## PbFCl-type CaFCl, neutral native Cl interstitial (Cl$_{i}$), 48-atom cell
DFT (LDA) results
theoretical maximum bandgap in the neighbourhood of the Fermi energy: 4.877 eV
theoretical energy separation between the highest filled and lowest empty states: 0.000 eV

## Cd$_6$TeS$_3$Se$_2$ in Cm, #8, neutral Cd vacancy (VCd) (site 6 of 6), 36-atom cell
HSE03 results
theoretical maximum bandgap in the neighbourhood of the Fermi energy: 1.225 eV
theoretical energy separation between the highest filled and lowest empty states: 0.000 eV
largest atomic spin magnetic moment: 0.234 μ_B

## ZnO in Imm2, #44, under -4.5% of biaxial strain in the (110) plane
DFT-HSE06 results
theoretical maximum bandgap in the neighbourhood of the Fermi energy: 2.385 eV
theoretical energy separation between the highest filled and lowest empty states: 2.385 eV
expt.: unstrained ZnO (adamantine, P63mc): band gap 3.3 eV (300 K)

## alpha-cristobalite SiO2 in P43212, neutral O vacancy, 24-atom cell
HSE06@PBE results
theoretical maximum bandgap in the neighbourhood of the Fermi energy: 7.018 eV
theoretical energy separation between the highest filled and lowest empty states: 7.018 eV
expt.: undoped SiO2 (amorphous, fused silica): band gap 9.0 eV (298 K)

## ordered SnS$_{0.5}$Se$_{1.5}$ in P3m1, #156
DFT-HSE06 results
theoretical maximum bandgap in the neighbourhood of the Fermi energy: 1.289 eV
theoretical energy separation between the highest filled and lowest empty states: 1.289 eV

## 2H epsilon-GaSe, As substitutional on Se (AsSe) (site 2 of 2), under -0.75% of biaxial strain in the (0001) plane, 1 in 16
PBE+D3(BJ) results
theoretical maximum bandgap in the neighbourhood of the Fermi energy: 0.692 eV
theoretical energy separation between the highest filled and lowest empty states: 0.000 eV
expt.: undoped GaSe (P-6m2): band gap 1.99 eV (band-edge photoluminescence peak)

## SnGe$_2$Si$_3$N$_8$ in Pm, #6, Hf substitutional on Si (HfSi) (site 1 of 3), 1 in 6
optB86b-vdW results
theoretical maximum bandgap in the neighbourhood of the Fermi energy: 2.320 eV
theoretical energy separation between the highest filled and lowest empty states: 2.320 eV

## ordered Mg$_{0.5}$Zn$_{0.5}$O in P-4m2, #115, neutral native O interstitial (O$_{i}$), 32-atom cell
HSE06@PBE results
theoretical maximum bandgap in the neighbourhood of the Fermi energy: 3.551 eV
theoretical energy separation between the highest filled and lowest empty states: 3.551 eV
expt.: Mg0.5Zn0.5O (alloy): band gap 4.5 eV (film, metastable solid solution)

## chalcopyrite LiInTe$_2$
PBE0@PBE results
theoretical maximum bandgap in the neighbourhood of the Fermi energy: 2.790 eV
theoretical energy separation between the highest filled and lowest empty states: 2.790 eV
expt.: band gap 1.5 eV (tetragonal, direct)

## cubic perovskite BaZrO$_3$
DFT (LDA) results
theoretical maximum bandgap in the neighbourhood of the Fermi energy: 3.116 eV
theoretical energy separation between the highest filled and lowest empty states: 3.116 eV
expt.: band gap 4.97 eV (powder, 295 K, diffuse reflectance)

## MgZn2Te3 in P3m1
HSE03 results
theoretical maximum bandgap in the neighbourhood of the Fermi energy: 1.998 eV
theoretical energy separation between the highest filled and lowest empty states: 1.998 eV

## Al$_4$Ga$_2$Te$_3$Se$_3$, two-dimensional structure
DFT-HSE06 results
theoretical maximum bandgap in the neighbourhood of the Fermi energy: 2.434 eV
theoretical energy separation between the highest filled and lowest empty states: 2.434 eV

## ordered Mg$_{0.5}$Zn$_{0.5}$Se in P3m1, #156
HSE06+D3(BJ) results
theoretical maximum bandgap in the neighbourhood of the Fermi energy: 2.653 eV
theoretical energy separation between the highest filled and lowest empty states: 2.653 eV

## β-MoSi$_2$ in P6$_2$22, #180
DFT-HSE06 results
theoretical maximum bandgap in the neighbourhood of the Fermi energy: 0.573 eV
theoretical energy separation between the highest filled and lowest empty states: 0.573 eV

## wurtzite GaN
HSE06@PBE results
theoretical maximum bandgap in the neighbourhood of the Fermi energy: 3.203 eV
theoretical energy separation between the highest filled and lowest empty states: 3.203 eV
expt.: band gap 3.5 eV (wurtzite, 300 K)

## Cd$_3$ZnS$_3$Se in R3m, #160
DFT-r2SCAN results
theoretical maximum bandgap in the neighbourhood of the Fermi energy: 1.531 eV
theoretical energy separation between the highest filled and lowest empty states: 1.531 eV